DFT results

| Compound | Space group | Case | experimental value | Method | Result |
|---|---|---|---|---|---|
| RuCoNiAl | I-4m2 | neutral B interstitial, 32-atom cell, from the pure elements | - | PET-OMat-S (machine-learned potential) | formation energy E_f 0.0 eV |
| Au1 Cu1 Si2 Y2(11-20) | P-6m2 | 8.3 Å thick film | - | DFT-PBEsol | E_surf 1.6 J/m2 |
| FeCo3Ni3 | R3m | (11-20) surface, 3.7 Å film | - | DFT-PBEsol | average nearest-neighbour interatomic distance 2.316 Å; slab thickness between the outermost nuclei 2.365 Å; shortest nearest-neighbor distance 2.218 Å |
| Ga4AlSb5 | I-4m2 | Te substituting for Sb (site 1 of 3), 1 in 15 | - | DFT-PBEsol | substitution energy 0.4 eV |
| MgHgS2 | Cm | (010) surface, 6.2 Å film | - | DFT-HSE06 | calculated smallest valence-to-conduction band gap at the same k-point 2.827 eV |
| Ir2 La1 Sc1 Ti1(100) | I-4m2 | 4.3 Å thick film | - | optB86b-vdW | E_vac − EF 3.2 eV |
| CuBi | - | Ge substituting for Bi (11-fold site) in a sheet, 1 in 16 | - | DFT-PBEsol | DOS near EF (about ±0.4 eV) 0.338 states/eV per atom |
| ε-InSe | - | yttrium dopant on an indium site (site 2 of 2), 1-in-16 replacement | undoped InSe (P-6m2): band gap 1.31 eV (4 K, near-band-edge photoluminescence peak) | vdW-DF2 | calculated largest energy gap near the Fermi level 0.239 eV; calculated E_gap (HOMO-LUMO) 0.239 eV |
| ordered Mg0.6Cd0.2Hg0.2Se0.2Te0.8 | P1 | - | - | PET-OMat-S+D3(BJ) (machine-learned potential) | V/N 32 A^3/atom |
| Au3 Ba1 Si1 | C2/m | hafnium dopant on a barium site, 1-in-6 replacement | - | DFT-PBEsol | substitution energy 2.2 eV |
| ordered ScSe0.5S0.5 | P63/mmc | - | - | DFT-PBEsol | formation energy -1.9 eV per atom |
| Au3 Ba4 Zn1 | Pmm2 | - | - | DFT-r2SCAN | lattice parameter a 4.551 Å; b-axis length 4.899 Å; c lattice constant 12.28 Å |